Computed values

We ran SevenNet-0 (machine-learned potential) on orthorhombic LaYIr2Zn in #59 ((2,2) superlattice) and found that its E_f is -0.72 eV per atom.
We ran DFT-LDA on rhombohedral Pd6AlIn in #166 ((2,2) superlattice) (remark: doubtful: it includes the strain energy of another functional's geometry) and found that its E_f is -0.52 eV per atom.
We ran PET-MAD-S 1.6 (machine-learned potential) on cubic ScAgCuIn in #216 and found that its E_f is -0.31 eV per atom.
When tetragonal ZnSiAsP in #81 ((2,2) superlattice) is calculated with DFT (r2SCAN), the E_f is -0.33 eV per atom.
We ran hybrid DFT (HSE06) on tetragonal Cd2HfAlPd4 in #123 ((1,1) superlattice) and found that its E_f is -0.72 eV per atom.
We ran DFT (r2SCAN) on NiPtAl4 in P4/mmm (1 + 1 superlattice) and found that its E_f is -0.71 eV per atom.
We ran PET-MAD-S 1.6+D3(BJ) (machine-learned potential) on Fr2PtH2 in I4/mmm and found that its E_f is -0.34 eV per atom.
When AgAlS2 in P3m1 is calculated with PET-OMat-S (machine-learned potential), the E_f is -0.69 eV per atom.
We ran SevenNet-0 (machine-learned potential) on orthorhombic LaScW2Fe2 in #53 ((2,2) superlattice) (remark: doubtful: it relaxed to a cell whose proportions differ from the given one's by over 8%) and found that its E_f is 0.01 eV per atom.
When hexagonal MnIr3 in #194 is calculated with MS2 (remark: not the ground state; doubtful: it includes the strain energy of another functional's geometry), the E_f is -0.12 eV per atom.
We ran SCAN on monoclinic Y2PdPb in #11 (remark: doubtful: it includes the strain energy of another functional's geometry) and found that its E_f is -0.95 eV per atom.
When tetragonal Pd2Al in #140 is calculated with DFT (PBEsol), the E_f is -0.67 eV per atom.
We ran hybrid DFT (HSE06) on La2FeRuAl6 in P4/mmm (1 + 1 superlattice) (remark: doubtful: it includes the strain energy of another functional's geometry) and found that its E_f is -0.45 eV per atom.
We ran DFT (PBEsol) on tetragonal Zr3Au2In in #123 and found that its E_f is -0.52 eV per atom.
When orthorhombic Ag2SiSSe2 in #36 is calculated with DFT (r2SCAN), the E_f is -0.36 eV per atom.
We ran PET-OMat-S (machine-learned potential) on Ni2In3 in P-3m1 and found that its E_f is -0.17 eV per atom. Experimentally, it has a formation enthalpy of -104 kJ/mol (at 298 K).
We ran hybrid DFT (HSE06) on hexagonal dinickel boride in #194 (remark: doubtful: it includes the strain energy of another functional's geometry) and found that its E_f is -0.02 eV per atom. Experimentally, Ni2B (tetragonal, I4/mcm) has a formation enthalpy of -63.8 kJ/mol, or -0.22 eV/atom (298 K).
When BaPtInGe2 in I4mm is calculated with hybrid DFT (HSE06), the E_f is -0.66 eV per atom.
We ran hybrid DFT (HSE06) on trigonal Ni3Pd3Cd2 in #164 ((2,2) superlattice) and found that its E_f is -0.21 eV per atom.
We ran DFT (PBEsol) on cubic TaNbV4 in #216 and found that its E_f is -0.07 eV per atom.
When monoclinic germanium diselenide in #14 is calculated with r2SCAN+D3(BJ), the E_f is -0.29 eV per atom. When GeSe2 (phase not stated) is measured, the formation enthalpy is -90 kJ/mol (298 K).
We ran DFT (PBEsol) on orthorhombic MgAlGaSe4 in #16 ((1,1) superlattice) and found that its E_f is -0.84 eV per atom.
We ran DFT (PBEsol) on trigonal Ni2Sn3 in #164 and found that its E_f is -0.11 eV per atom.
When tetragonal HfIn3 in #139 is calculated with DFT (r2SCAN), the E_f is -0.16 eV per atom.